Compound & Space group & Case & observed & Functional & Result \\
\hline
palladium & - & - & volume 14.75 Å³/atom (diffraction) & DFT (PBEsol) & volume 14.6 Å³ per atom \\
ScMg2TaO6 & No. 225 & - & - & vdW-DF-C09 & volume 12.5 Å³ per atom \\
La2NCl3 & No. 72 & +1% biaxial strain in the (001) plane, other dimensions held & - & HSE06@PBE & calculated smallest direct gap 4.810 eV \\
ZrGe2Si3N8 & Pm & - & - & DFT (PBEsol) & density 4.270 g/cm³; mean distance to the nearest neighbour 1.780 Å; lattice constant a 7.823 Å; lattice constant b 3.046 Å; lattice constant c 7.867 Å; β of the conventional cell 116.1 ° \\